First-principles data

## tetragonal AgGa$_2$PTe$_2$ (#119)
r2SCAN meta-GGA results
volume per atom: 26.8 Å³/atom

## tetragonal CaCu$_2$SiP (#107)
PET-OMat-S (machine-learned potential) results
volume per atom: 15.9 Å³/atom

## magnesium aluminum oxide spinel, [111] axis strained uniaxially by -3%
PET-OMat-S (machine-learned potential) results
volume per atom: 9.6 Å³/atom
measured: unstrained MgAl2O4 (Fd-3m): volume = 9.42 Å³/atom (diffraction)

## tetragonal Zr$_4$NiPd (#97)
r2SCAN meta-GGA results
volume per atom: 19.2 Å³/atom

## tetragonal In$_2$B$_3$N$_5$ (#119), under 2 GPa
HSE06 hybrid DFT results
volume per atom: 8.9 Å³/atom

## cubic Ba$_2$HfTaO$_6$ (#225)
HSE06 hybrid DFT results
volume per atom: 14.1 Å³/atom

## trigonal InSb$_3$N$_2$As$_2$ (#156)
DFT (PBEsol) results
remark: doubtful: it relaxed to a cell whose proportions differ from the given one's by over 8%
volume per atom: 24.7 Å³/atom

## trigonal Zn$_6$S$_3$SeTe$_2$ (#156)
DFT-LDA results
volume per atom: 22.0 Å³/atom

## orthorhombic AuP (#74)
OFR2 results
volume per atom: 21.0 Å³/atom

## Tl2ICl (Amm2)
rVV10 results
volume per atom: 35.8 Å³/atom

## Rb2BiSbO4 (C2), +3% uniaxial strain along [100]
r2SCAN+SOC results
volume per atom: 21.3 Å³/atom

## tetragonal Ca$_4$AsSbO (#107)
PBEsol+D3 results
volume per atom: 23.2 Å³/atom

## tetragonal K$_2$SrIn (#123)
HISS+SOC results
volume per atom: 52.1 Å³/atom

## cubic Ag$_3$VTe$_4$ (#215), biaxially strained by -2% in the (110) plane
PET-OMat-S (machine-learned potential) results
volume per atom: 33.7 Å³/atom

## SrMg6Al2 (P4/mmm)
OFR2 results
volume per atom: 23.8 Å³/atom

## orthorhombic CrPt$_2$ (#71)
HSE06 hybrid DFT results
remark: not the ground state; doubtful
volume per atom: 13.8 Å³/atom